Calculated properties

compound  space group  system  theory  result  experimental value
hcp Re  P63/mmc  -  DFT-PBEsol  crystallographic density Dx 21.24 g cm⁻³; mean nearest-neighbour distance 2.730 Å; lattice parameter a 2.751 Å; unit-cell edge length c 4.441 Å; average distance from the Re site to its 12 nearest neighbors 2.741 Å  density 21.02 g/cm³ (given as specific gravity), a = 2.762, c = 4.457 Å (hcp)
Pb2LaTaO6  Amm2  -  DFT-PBE  crystallographic density Dx 7.423 g cm⁻³; mean nearest-neighbour distance 2.091 Å; lattice parameter a 8.079 Å; b-axis lattice constant 6.557 Å; unit-cell edge length c 7.012 Å; average distance from the La site to its 6 nearest neighbors 2.429 Å  -
ordered Sn₀.₂₅Si₀.₇₅O₂  C2/m  -  DFT-PBEsol  crystallographic density Dx 5.177 g cm⁻³; mean nearest-neighbour distance 1.808 Å; lattice parameter a 8.577 Å; b-axis lattice constant 5.681 Å; unit-cell edge length c 4.359 Å; β (conventional cell) 91.63 deg  -
BaCuO2  Cmmm  -  DFT-r2SCAN  crystallographic density Dx 6.324 g cm⁻³; mean nearest-neighbour distance 2.152 Å; lattice parameter a 5.673 Å; b-axis lattice constant 11.59 Å; unit-cell edge length c 3.718 Å; shortest Cu nearest-neighbor distance 1.946 Å  -
L12 LuAl3  Pm-3m  -  DFT-PBE  crystallographic density Dx 5.716 g cm⁻³; mean nearest-neighbour distance 2.973 Å; lattice parameter a 4.205 Å; average distance from the Al site to its 12 nearest neighbors 2.973 Å  a = 4.19 Å
ordered Hf₀.₅Ti₀.₂₅Zr₀.₂₅O₂  P2/m  -  DFT-PBE  crystallographic density Dx 7.033 g cm⁻³; mean nearest-neighbour distance 2.046 Å; lattice parameter a 4.806 Å; b-axis lattice constant 3.185 Å; unit-cell edge length c 9.627 Å; β (conventional cell) 90.27 deg  -
In  Im-3m  -  DFT-PBEsol  crystallographic density Dx 7.414 g cm⁻³; mean nearest-neighbour distance 3.221 Å; lattice parameter a 3.719 Å; average distance from the In site to its 8 nearest neighbors 3.221 Å  In (distorted ccp, I4/mmm): density 7.31 g/cm³
AuIn₂  Fm-3m  -0.5% biaxial strain in the (001) plane  DFT-PBEsol  crystallographic density Dx 10.26 g cm⁻³; mean nearest-neighbour distance 2.820 Å; minimum first-shell coordination distance d_min of Au 2.820 Å; largest Au–ligand distance in the first coordination shell 2.820 Å; (001) out-of-plane strain 0.528 %  unstrained AuIn2 (Fm-3m): density 10.3 g/cm³